Computed values

PBEsol run on Ni2GeSi (space group P21) finished: DOS near E_F (about ±0.2 eV) = 0.366 states/eV per atom
PBE+D3(BJ) run on Al2GaInP4 (space group R3m) (remark: doubtful: the cell and its end members may not have kept one structure) finished: alloy formation enthalpy from the R3m parent compounds InAlP2 and GaAlP2 = 8.811 meV atom⁻¹
PBE run on Mo2CuAl5 (space group P4/mmm), V substituting for Mo (next to 8 Al and 4 Cu), 12.5% V finished: DOS near E_F (about ±0.4 eV) = 0.240 states/eV per atom
PBE run on YSc2InN4 (space group I-4m2), C substituting for N (next to 1 In, 3 Sc and 2 Y), 1 in 16 finished: substitutional energy = 3.50 eV
LDA run on Janus PtSSe finished: E_f = -0.48 eV/atom
PBEsol+U run on Zn3S2Se (space group Imm2), (100) surface, 9.6 Å film (remark: doubtful: it includes the strain energy of another functional's geometry) finished: γ_surf = 0.52 J/m2
r2SCAN run on (10-10)-oriented Ni2HfSb surface (space group P6_3/mmc), 3.6 Å thick film finished: DOS near E_F (about ±0.2 eV) = 1.025 states/eV per atom
SevenNet-l3i5 (machine-learned potential) run on BeZnO2 (space group P3m1) finished: volume per atom = 9.6 Å3/atom
r2SCAN run on zinc-blende SnC (space group F-43m) finished: a = 5.051 Å, crystal density = 6.737 g/cc, mean NN distance = 2.187 Å, mean Sn–neighbor distance (4 nearest neighbors) = 2.187 Å
PBEsol run on CoAuGeSi (space group Pmn21), (100) surface, 3.6 Å film finished: γ_surf = 1.21 J/m2
PBE run on (11-20)-oriented AlIn2As3 surface (space group P3m1), 4.3 Å thick film finished: ionization energy = 5.29 eV
PBEsol run on (11-20)-oriented Al2CuAg surface (space group R3m), 8.6 Å thick film finished: work function φ = 3.93 eV
PBEsol run on (100)-oriented β-Sn-type InSb surface, 8.7 Å thick film finished: work function φ = 4.56 eV; vs experiment: InSb (F-43m): work function = 4.77 eV (300 K, photoelectric emission)
PBEsol run on (100)-oriented TiCdCu2S4 surface (space group I-42m), 8.2 Å thick film finished: mean NN distance = 2.236 Å, slab thickness d between the centres of the outermost atoms = 8.318 Å, min. internuclear distance = 2.140 Å
SCAN run on Pb2SSe (space group P3m1), (11-20) surface, 10.1 Å film finished: electron affinity (EA) = 2.90 eV
PBEsol run on cubic K2SiF6 (space group Fm-3m), (110) surface, 8.6 Å film finished: ionization energy = 8.31 eV
LDA run on antifluorite K2Te, substitutional Sb on the Te site (SbTe), site fraction 1/8 (remark: doubtful) finished: total magnetic moment per cell = 1 Bohr magnetons
PBEsol run on (001)-oriented ε-CoSi surface, 4.4 Å thick film finished: mean NN distance = 2.271 Å, slab thickness d between the centres of the outermost atoms = 2.833 Å, min. internuclear distance = 2.257 Å
PBE run on AuSbTe2 (space group R3m), (11-20) surface, 6.2 Å film finished: DOS near E_F (about ±0.2 eV) = 0.489 states/eV per atom
PBE run on Ti3O (space group P-31c), neutral B interstitial, 48-atom cell finished: calculated energy separation between the highest filled and lowest empty states = 0.000 eV
AM05 run on HfSiSe (space group P4/nmm), substitutional C on the Se site (CSe), (001)-oriented, in-plane biaxial strain of -1%, 1 of 16 sites doped (remark: doubtful: it includes the strain energy of another functional's geometry) finished: substitutional energy = 3.57 eV
MEAM (force field) run on Cu finished: volume per atom = 11.8 Å3/atom; vs experiment: volume = 11.49 Å³/atom (180 K, diffraction)
PBEsol run on Cu3In2AlO6 (space group C2/m), (100) surface, 14.1 Å film finished: mean NN distance = 1.870 Å, slab thickness d between the centres of the outermost atoms = 13.49 Å, min. internuclear distance = 1.784 Å
PBEsol run on Pt2Si (space group I4/mmm), (100) surface, 9.9 Å film (remark: doubtful) finished: DOS near E_F (about ±0.2 eV) = 0.443 states/eV per atom
PBEsol run on orthorhombic LaTiO3 (space group Pnma), (001) surface, 5.5 Å film finished: work function φ = 2.63 eV
LAK run on MoZrS4 (space group P-6m2) (remark: doubtful) finished: DOS near E_F (about ±0.4 eV) = 0.146 states/eV per atom
PBE run on Ge3Si2C (space group Cm), As substituting for Ge (next to 1 C), 1 in 18 (remark: doubtful: it includes the strain energy of another functional's geometry) finished: substitutional energy = 0.49 eV
r2SCAN run on (010)-oriented Zn2NbZr surface (space group Amm2), 7.9 Å thick film (remark: doubtful: it includes the strain energy of another functional's geometry) finished: γ_surf = 1.75 J/m2
SevenNet-0 (machine-learned potential) run on YScIn4Al2N8 (space group Fmm2) finished: volume per atom = 12.1 Å3/atom
PBE run on skippenite (Bi2Se2Te) (space group R-3m), sheet, 1 layer finished: calculated minimum direct band gap = 1.254 eV; vs experiment: bulk Bi2Se2Te (alloy, R-3m): band gap = 0.25 eV (ARPES at 10-80 K)
PBEsol run on Zr4CN3 (space group Pm-3m) finished: arithmetic mean of the Voigt and Reuss shear moduli = 166.6 GPa, modulus of elasticity (Hill average) = 412.5 GPa, alloy formation enthalpy from the Fm-3m parent compounds ZrN and ZrC = -26.95 meV atom⁻¹, VRH Poisson's ratio = 0.238, longitudinal sound velocity v_l (polycrystalline) = 8.187 km s⁻¹, isotropic aggregate V_S = 4.799 km s⁻¹
PET-OMat-S+D3(BJ) (machine-learned potential) run on Bi2Sb2S3Te3 (space group Cm) finished: E_f = -0.26 eV/atom